First-principles data

Sc3Al2N5 [R-3m], +1% biaxial strain in the (0001) plane; HSE06; strain component in the direction normal to (0001) -0.348 %
Rh5Ta [Cmmm, #65]; optB88-vdW (remark: doubtful: it includes the strain energy of another functional's geometry); formation enthalpy -0.39 eV per atom
Ca3SSe2 [P-3m1, #164]; optPBE-vdW; electron effective mass m* 0.42 m0
RuGe2 [Pnnm, #58], on the lattice of PtGe2; HSE06; calculated lowest direct band-gap energy E_dir 0.888 eV
Nb5Ag [Cmmm], -3% uniaxial strain along [100]; r2SCAN (remark: without LO-TO splitting); highest Γ-point phonon frequency 234 cm⁻¹
ordered ZnS0.5Se0.5 [I-42d, #122], -0.5% biaxial strain in the (110) plane; HSE06; calculated electronic band gap 2.77 eV
δ-Ni3Nb, +2% uniaxial strain along [010]; PET-OMAD-S (machine-learned potential); lowest Γ-point phonon frequency excluding acoustic modes (imaginary reported as negative) 145.3 cm⁻¹
RbMoTeO6 [P312], +1% uniaxial strain along [0001]; OFR2; cell volume per atom 16.8 Å3/atom
W2B3 [Imm2]; PBEsol; N(E) within ~0.2 eV of EF 0.262 states/eV per atom; VRH shear modulus G 239.5 GPa; VRH-averaged elastic modulus E 582.8 GPa; free-carrier plasma energy averaged over all directions 5.562 eV; orientation-averaged ρλ product 10.76 10⁻¹⁶ Ω m²; νH 0.217
Hf3N4 (trihafnium tetranitride) [C2/m, #12], -2.25% biaxial strain in the (001) plane; r2SCAN; cell volume per atom 12.7 Å3/atom; vs experiment: unstrained Hf3N4 (I-43d): volume = 10.75 Å³/atom (diffraction)
PtRh2 [P-3m1], on the lattice of PtPd2; HSE06; N(E) within ~0.2 eV of EF 1.143 states/eV per atom; mean Fermi speed 4.756 10⁵ m/s
SnPb3Se4 [R-3m, #166], -2% biaxial strain in the (0001) plane; HSE06; energy relative to the unstrained structure 5.742 meV/atom; mean in-plane stress σ∥ (positive = tensile) -1.727 GPa
KFrF2 [R-3m, #166], -1.2% biaxial strain in the (0001) plane; CAM-B3LYP; calculated electronic band gap 10.04 eV
AlCdRhIr [F-43m, #216]; LDA+SOC; formation enthalpy -0.40 eV per atom
BaSiF6 (barium fluosilicate) [Fm-3m, #225], +4.5% biaxial strain in the (001) plane; r2SCAN+D3(BJ); energy relative to the unstrained structure 26.20 meV/atom; mean in-plane stress σ∥ (positive = tensile) 4.050 GPa
ordered TiPtGe0.5Si0.5 [P-4m2, #115], +1.2% biaxial strain in the (001) plane; SevenNet-l3i5 (machine-learned potential); energy relative to the unstrained structure 2.163 meV/atom; mean in-plane stress σ∥ (positive = tensile) 1.644 GPa